When TiSn₂GeO₆ (R3m, no. 160) is calculated with DFT (r2SCAN), the density is 6.29 g/cm³, the energy above competing phases is 198 meV/atom and the cohesive energy is 5.13 eV/atom.
We ran derived from AMSET without the carriers' screening of phonons (r²SCAN's bands fitted to HSE06's, with spin-orbit coupling), and from the phonons' Boltzmann equation (r²SCAN) on YPS (Pnma) and found that its peak figure of merit with holes at 900 K for the lattice scaled from 300 K is 0.28.
When HgBS (P-3m1) is calculated with r²SCAN+rVV10, the energy of formation is -0.29 eV per atom.
When ordered MgSn₀.₅Ge₀.₅N₂ (Pmn2₁, no. 31) is calculated with r²SCAN, for one domain at 0 K, the size of the longitudinal piezoelectric coefficient d along c is 7.0 pC/N.
We ran Boltzmann equation in r²SCAN on LiAgIn2Te4 (I-4) (temperature: 300) and found that its mean lattice thermal conductivity at 300 K by the Boltzmann equation in r2SCAN is 2.51 W/(m K), its lattice thermal conductivity in its worst direction at 300 K by the Boltzmann equation in r2SCAN is 2.50 W/(m K), its ratio of the best direction's lattice thermal conductivity to the worst's at 300 K by the Boltzmann equation in r2SCAN is 1.02, its mean width of the phonons, as a share of their frequency, in r2SCAN at 300 K is 2.2 % and its share of the lattice thermal conductivity that is tunnelling between modes at 300 K by the Boltzmann equation in r2SCAN is 2.03 %.
We ran r²SCAN+U on TiTaO4 (Pc) (remark: the magnetic order is undecided) and found that its largest atomic moment is 0.69 μB, its magnetisation is 0.17 T and its lead of parallel spins over the best other order is 0.0 meV per magnetic atom.
We ran DFT (r2SCAN) on TiWSi₄ (F222, no. 22) and found that its volume is 13.7 Å³ per atom.
We ran r²SCAN, for the best-conducting or the mean polarisation on LaSi₂ (P6/mmm, no. 191) (remark: above a zero of ε1 at 3.38 eV that is too damped to count) and found that its energy of the lowest plasmon for the best-conducting or the mean polarisation is 13.95 eV.
When SrHgB₂O₅ (P-1, no. 2) is calculated with HSE06, on the structure from r²SCAN, the electronic permittivity in HSE06 is 2.95.
We ran phonons alone in r²SCAN, at 300 K on YNbB₄ (P6/mmm, no. 191) and found that its mean free path of electrons at 300 K in r2SCAN, with any correction for spin-orbit coupling is 15.2 nm and its phonon-limited resistivity at 300 K in r2SCAN, with any correction for spin-orbit coupling is 22.96 μΩ cm.
We ran DFT (r2SCAN) on TaReTe (F-43m) and found that its theoretical band gap is 0.00 eV.
When the Tm₅Pb₃Ge(11-20) surface (P6₃/mcm, no. 193) is calculated with DFT (PBEsol), the surface energy is 1.15 J/m².
When ZrPd₂Be₃ (P6/mmm, no. 191) (spin-orbit: if heavy) is calculated with DFT (r2SCAN), the resistivity at 300 K of a square wire 8 nm wide in r2SCAN, with any correction for spin-orbit coupling is 25.4 μΩ cm.
When SnS (Cmc2₁, no. 36) (temperature: 300) is calculated with Boltzmann equation in PET-MAD, on a structure that the potential relaxed and DFT didn't, the mean lattice thermal conductivity at 300 K by the Boltzmann equation in a learned potential is 2.95 W/(m K), the lattice thermal conductivity in its best direction at 300 K by the Boltzmann equation in a learned potential is 5.17 W/(m K), the lattice thermal conductivity in its worst direction at 300 K by the Boltzmann equation in a learned potential is 1.06 W/(m K), the ratio of the best direction's lattice thermal conductivity to the worst's at 300 K by the Boltzmann equation in a learned potential is 4.89, the mean lattice thermal conductivity with one isotope of each element at 300 K by the Boltzmann equation in a learned potential is 3.01 W/(m K) and the mean width of the phonons, as a share of their frequency, at 300 K by the Boltzmann equation in a learned potential is 2.19 %. Experimentally, SnS (Pnma) has a thermal conductivity of 1.23 W/(m K) (polycrystal, 295 K, less the electrons' part, laser flash).
When the HgAs₂(321) surface (I4₁22, no. 98) is calculated with DFT (r2SCAN), the surface energy is 0.34 J/m².
When LaMn₂NTe₂ (Imm2, no. 44) is calculated with DFT (r2SCAN), the largest atomic moment is 3.54 μB, the magnetisation is 0.00 T and the lead of parallel spins over the best other order is -209 meV per magnetic atom.
When the Rh₃AlBi₂(10-10) surface (P-62m, no. 189) is calculated with r²SCAN+rVV10, the surface energy is 1.00 J/m².
We ran r²SCAN+U on Mg4Ni6Ge2AsO16 (R-3m) and found that its volume is 10.0 Å³ per atom.
When V₂MnFe₆Al₃ (Immm, no. 71) is calculated with DFT (r2SCAN), the largest atomic moment is 2.61 μB, the magnetisation is 0.00 T and the lead of parallel spins over the best other order is -23 meV per magnetic atom.
We ran Boltzmann equation in r²SCAN on MgBe₂O₃ (Pbcn, no. 60) and found that its share of the lattice thermal conductivity that is tunnelling between modes at 300 K by the Boltzmann equation in r2SCAN is 5.12 %, its ratio of the best direction's lattice thermal conductivity to the worst's at 300 K by the Boltzmann equation in r2SCAN is 1.15, its lattice thermal conductivity in its worst direction at 300 K by the Boltzmann equation in r2SCAN is 15.42 W/(m K), its mean width of the phonons, as a share of their frequency, at 300 K by the Boltzmann equation in r2SCAN is 1.67 % and its mean lattice thermal conductivity in r2SCAN at 300 K is 16.8 W/(m K).
When the TlSiTe₃(0001) surface (R-3, no. 148) is calculated with DFT (r2SCAN), the surface energy is 0.05 J/m².
We ran DFT (r2SCAN) on Mg13GeO12 (R-3m) and found that its volume is 9.9 Å³ per atom.
When TlSrMg3V3O12 (Imma) is calculated with DFT (r2SCAN), the energy of formation is -2.73 eV per atom.
We ran r²SCAN+rVV10 on CuMg2Se6 (Pnnm) and found that its resistivity times mean free path is 36.1 10⁻¹⁶ Ω m², its resistivity times mean free path, along the best axis is 32.2 10⁻¹⁶ Ω m², its resistivity times mean free path, along the worst axis is 40.7 10⁻¹⁶ Ω m² and its spin polarisation of the current, negative for the minority spin is -12 %.
When the (112) surface of Na5Mn2AlF12 (P-1) is calculated with DFT (r2SCAN), the surface energy is 0.49 J/m².
When Tl₃BiO₃ (R3m, no. 160) is calculated with rev-vdW-DF2, the net moment is 0.00 μB per atom.
When NaCuO₂ (Cmcm, no. 63) (temperature: 300) is calculated with hybrid DFT (HSE06), the lattice thermal conductivity along c at 300 K by the Boltzmann equation in HSE06 is 15.48 W/(m K).
We ran r²SCAN+rVV10 on CaNiCo₂O₆ (C2/m, no. 12) and found that its energy of formation is -1.74 eV per atom.
We ran r²SCAN0 on LuY(BO₃)₂ (P-1, no. 2) (remark: without LO-TO splitting) and found that its top optical phonon is 1451 cm⁻¹.
We ran HSE06, on the structure from r²SCAN+U on SrLaGd₂Cu₂TaO₁₀ (P-1, no. 2) and found that its electronic permittivity is 4.62.
We ran DFT (r2SCAN) on Ta₅Ge₃ (I4/mcm, no. 140) and found that its root-mean-square Fermi velocity is 5.15 10⁵ m/s, its plasma frequency along a is 4.03 eV, its plasma frequency along b is 4.03 eV and its plasma frequency along c is 3.75 eV.
We ran r²SCAN+U on Pb2FeTaO6 (I4mm) and found that its largest atomic moment is 3.86 μB, its magnetisation is 0.00 T and its lead of parallel spins over the best other order is -11.7 meV per magnetic atom. Experimentally, Pb2FeTaO6 (alloy, R3m) has an ordered moment of 3.08 μB (for Fe, 10 K, neutron powder diffraction).